First-principles data

| formula | space group | system | method | remark | result | experiment |
|---|---|---|---|---|---|---|
| LiAuS2 | P-1 | - | r2SCAN | - | magnetization M 0.0 μB/atom | - |
| WMo2Si6 | Fmmm | treated as non-magnetic | r2SCAN | - | G-modulus 200 GPa; Young's modulus (Y) 462 GPa | - |
| Li3Pd | Fm-3m | compare: elements | LDA | - | V_LDA 13.38 Å3/atom; E_f (LDA) -0.286 eV atom⁻¹ | volume = 14.80 Å³/atom (diffraction) |
| BaMnAs2 | Imm2 | - | r2SCAN | - | formation enthalpy -1.0 eV atom⁻¹ | - |
| MnPd2Cl6 | P-31m | - | r2SCAN+U+rVV10 | - | V/N 22 Å3/atom | - |
| Lu9Al7O24 | R-3c | - | HSE06 | - | computed minimum direct band gap 5.77 eV; theoretical density 7.66 g cm⁻³ | - |
| CeGa6 | P4/nbm | - | PBE | - | magnetization M 0.0 μB/atom | - |
| LiB2O3 | P-1 | - | r2SCAN | - | formation enthalpy -2.3 eV atom⁻¹ | - |
| Rb3ZrF7 | Fmm2 | treated as non-magnetic | PBE0 | - | formation enthalpy -3.4 eV atom⁻¹ | - |
| BaHf2O5 | Cmmm | - | PBE | - | V/N 14 Å3/atom | - |
| MnPtSi | Pnma | - | r2SCAN | - | bulk modulus B_0 136 GPa | - |
| HoRhSn | P-62m | - | PBE | 4f moments left out | magnetization M 0.0 μB/atom | - |
| NaMnVO4 | P-3 | - | r2SCAN+U | - | formation enthalpy -2.3 eV atom⁻¹ | - |
| Cs3AsO4 | I-42m | - | PBE | - | V/N 25 Å3/atom | Cs3AsO4 (Pnma): volume = 23.30 Å³/atom (diffraction) |
| PuNi5H6 | P3m1 | - | r2SCAN | - | V/N 8 Å3/atom | - |
| RaCoCrO4 | Cc | - | r2SCAN | - | V/N 16 Å3/atom | - |
| Li2Ti6H7 | Fm-3m | - | r2SCAN | - | formation enthalpy -0.3 eV atom⁻¹ | - |
| Zr5MnGe3 | P-62m | - | r2SCAN | - | V/N 19 Å3/atom | - |
| C4O2N4S2 | C2/m | - | r2SCAN+D4 | - | formation enthalpy 0.0 eV atom⁻¹ | - |
| Ti2N | P-3m1 | - | r2SCAN | - | magnetization M 0.1 μB/atom | - |
| BiCdO2Cl | I4mm | - | HSE06 | - | computed E_gap 2.5 eV | - |
| CuPN2 | R-3m | - | r2SCAN | - | theoretical density 5.66 g cm⁻³; E_hull (compound itself excluded from the hull) 183 meV per atom | - |
| Tm2O2Te | P-3m1 | - | r2SCAN | 4f levels left out | computed minimum direct band gap 0.85 eV | - |
| PbZrO3 | R3c | - | r2SCAN | - | theoretical density 7.89 g cm⁻³; E_hull (compound itself excluded from the hull) 33 meV per atom; cohesive energy (E_coh) 6.12 eV atom⁻¹ | PbZrO3 (Pbam): density = 8.3 g/cm³ |
| TlF | Pbcm | - | a fit to the RPA's screening (on r2SCAN's bands) | - | inverse screening radius 1.15 Å⁻¹ | - |
| CsSO3F | Ima2 | - | r2SCAN, on the structure from HSE06 | - | r2SCAN electronic dielectric constant ε_∞ 2.10 | - |
| KSeO3 | P21/m | - | HSE06 | - | computed minimum direct band gap 5.27 eV | - |
| Bi3O4I | P4/mmm | - | HSE06 | - | computed minimum direct band gap 2.70 eV | - |
| SiBr3 | C2/m | - | HSE06 | - | computed E_gap 5.2 eV | - |
| BaPd(SeO3)2 | C2/c | - | r2SCAN+rVV10 | - | magnetization M 0.0 μB/atom | - |
| NbMo3Co3 | P-6m2 | - | r2SCAN+rVV10 | - | maximum on-site magnetic moment 1.47 Bohr magnetons; μ_0M 0.22 T; magnitude of the spin polarisation of the Fermi-level density of states 7 %; ferromagnetic stabilization energy relative to the lowest competing magnetic order -30.8 meV per magnetic atom | - |
| KCoO2 | I-42d | - | PBE | - | formation enthalpy -1.2 eV atom⁻¹ | - |